r2SCAN+rVV10 predicts that HfTaSi (space group P$\bar{6}$2m) (keeping the HfMoSi lattice) has an electronic density of states near the Fermi level (within about 0.2 eV) of 0.844 states/eV per atom. rSCAN gives TaNbMo$_{2}$ (space group Pmmm) an electronic density of states near the Fermi level (within about 0.2 eV) of 0.660 states/eV per atom and a ⟨v$_{F}$⟩ of 6.950 10⁵ m/s. HSE06 gives Mo$_{2}$Al$_{3}$ (space group I4/mmm) (6 GPa) an electronic density of states near the Fermi level (within about 0.2 eV) of 0.312 states/eV per atom. r²SCAN predicts that TaNbRu$_{2}$Co$_{4}$ (space group Pmm2) has an electronic density of states near the Fermi level (within about 0.2 eV) of 0.932 states/eV per atom. LDA predicts that HfAlGe (space group Cmcm) (+1.5% biaxial strain parallel to (001), zero out-of-plane strain) has an electronic density of states near the Fermi level (within about 0.2 eV) of 0.428 states/eV per atom, an E(ε) − E(0) of 5.805 meV per atom and a direction-averaged in-plane stress σ$_{ip}$ (positive for tension) of 3.624 GPa. PBEsol predicts that V2CoNiSi2 (space group P-4m2) (-0.5% biaxial strain in the (001) plane) has an electronic density of states near the Fermi level (within about 0.2 eV) of 1.074 states/eV per atom, a largest local magnetic moment (spin contribution) of 0.136 Bohr magnetons, an E(ε) − E(0) of 0.716 meV per atom and a direction-averaged in-plane stress σ$_{ip}$ (positive for tension) of -1.664 GPa. TPSS predicts that Zr$_{2}$PdCu (space group P4/mmm) has an electronic density of states near the Fermi level (within about 0.2 eV) of 1.118 states/eV per atom and a ⟨v$_{F}$⟩ of 3.186 10⁵ m/s. HSE06 predicts that Au$_{2}$GaSn$_{2}$ (space group Cmc2$_{1}$) (uniaxial [010] strain of +2.4%, laterally clamped) has an electronic density of states near the Fermi level (within about 0.2 eV) of 0.219 states/eV per atom, an E(ε) − E(0) of 4.759 meV per atom and a uniaxial stress σ (positive in tension) of 2.565 GPa. WC predicts that Sc5Ag4Sn (space group P4/mmm) (on the lattice of Sc5Ag4Al) (remark: doubtful: the average over energy may be far from the value at the Fermi level itself, and can even change the other way) has an electronic density of states near the Fermi level (within about 0.2 eV) of 0.904 states/eV per atom. LDA gives MgIrZn$_{2}$O$_{6}$ (space group R3) (15 GPa) an electronic density of states near the Fermi level (within about 0.2 eV) of 0.576 states/eV per atom. r²SCAN predicts that Ir$_{5}$Ge$_{2}$Si$_{3}$ (space group P2/m) (4.5 GPa) has an electronic density of states near the Fermi level (within about 0.2 eV) of 0.322 states/eV per atom. PBEsol gives Pt$_{2}$Cu$_{2}$Mn (space group R$\bar{3}$m) (remark: not the ground state) an electronic density of states near the Fermi level (within about 0.2 eV) of 0.776 states/eV per atom, a spin polarization P close to the Fermi level of -26.42 %, a G$_{H}$ of 75.36 GPa, a Hill-averaged Young's modulus of 199.3 GPa, a stiffness matrix element C11 of 316.3 GPa and a stiffness matrix element C12 of 110.3 GPa. EV93 gives Ni$_{3}$AuSn$_{2}$ (space group P6/mmm) (remark: doubtful) an electronic density of states near the Fermi level (within about 0.2 eV) of 0.613 states/eV per atom. LDA predicts that Pb2FeTaO6 (space group P4/mmm) (remark: not the ground state) has an electronic density of states near the Fermi level (within about 0.2 eV) of 0.312 states/eV per atom, a spin polarization P close to the Fermi level of -48.79 % and a largest local magnetic moment (spin contribution) of 3.193 Bohr magnetons. Experiment gives Pb2FeTaO6 (alloy, R3m) an ordered moment of 3.08 μB (for Fe, 10 K, neutron powder diffraction). HSE06 gives Nb$_{3}$Zr$_{2}$W$_{3}$ (space group Immm) ([100], [001] shear strain component = +2.4%) an electronic density of states near the Fermi level (within about 0.2 eV) of 0.776 states/eV per atom, an E(ε) − E(0) of 2.116 meV per atom and a tangential stress of 1.523 GPa. r²SCAN predicts that Ag8Ge (space group I4/mmm) (remark: doubtful) has an electronic density of states near the Fermi level (within about 0.2 eV) of 0.241 states/eV per atom.